SnSi3 (Fmm2), +1.5% biaxial strain in the (010) plane, other dimensions held
functional: GFN1-xTB (tight binding)
lowest optical phonon frequency at Γ (imaginary shown as negative): 82.92 cm-1

Nb2LiNaO6 (R3)
functional: PBEsol
static dielectric constant: 40.4

Hf3Ge3N8 (R3)
functional: r2SCAN
average high-frequency dielectric constant: 6.209
orientationally averaged refractive index in the long-wavelength limit: 2.492

PtIrSi2 (Pmn21), -2% biaxial strain in the (001) plane
functional: r2SCAN
mean density of states in a window of roughly ±0.2 eV centred on EF: 0.119 states/eV per atom

Si3Ge2Sn (P3m1), uniaxially strained by +0.5% along [0001]
functional: PBE
lattice parameter a: 4.060 Å
c lattice constant: 10.07 Å
mass density: 4.022 g/cm³
mean nearest-neighbour distance: 2.461 Å
distance from germanium to the closest atom in its first coordination shell: 2.418 Å
longest Ge–X distance (X = first-shell neighbor): 2.577 Å

In5S5Cl (P2_1/m), ε_biax = +2.25% in the (001) plane
functional: PBE
remark: doubtful: the k-points may have missed a band edge, or a crossing of bands
reciprocal of the direction-averaged inverse hole effective mass: 1.034 m_0

ordered SrIn0.8Al0.2 (P4/mmm)
functional: PBEsol
E_f: -0.38 eV atom⁻¹

LiNa2CuSe2 (P-6m2), +1% biaxial strain in the (0001) plane
functional: r2SCAN
calculated Eg^dir: 0.718 eV

kyanite (Al2SiO5) (P-1)
functional: SevenNet-l3i5 (machine-learned potential)
mean atomic volume: 9.5 Å3/atom
experiment: volume = 9.17 Å³/atom (diffraction)

NbSi4C5 (I-4m2), uniaxially strained by +1% along [001]
functional: SevenNet-0 (machine-learned potential)
mean atomic volume: 11.2 Å3/atom

MnLa2Ba2O6 (I4/mmm)
functional: vdW-DF-C09
remark: doubtful
mean density of states in a window of roughly ±0.4 eV centred on EF: 0.196 states/eV per atom
degree of spin polarisation around EF: -36.21 %

cubic antiperovskite PdCu3N, ε_biax = -1.5% in the (110) plane
functional: WC
mean density of states in a window of roughly ±0.2 eV centred on EF: 0.093 states/eV per atom
total energy per atom referenced to zero strain: 4.866 meV atom⁻¹

ZnCa4O5 (I4/m)
functional: revPBE
calculated Eg^dir: 3.066 eV

HfSSe (P3m1), [11-20], [1-100] shear strain component = +3.6%
functional: PET-OMat-S+D3(BJ) (machine-learned potential)
total energy per atom referenced to zero strain: 4.647 meV atom⁻¹
shearing stress (τ): 1.815 GPa

BePbS2 (R-3m)
functional: PBE
mean atomic volume: 18.8 Å3/atom

TaTi3Si4 (Pmmm)
functional: PBEsol
mean density of states in a window of roughly ±0.2 eV centred on EF: 0.572 states/eV per atom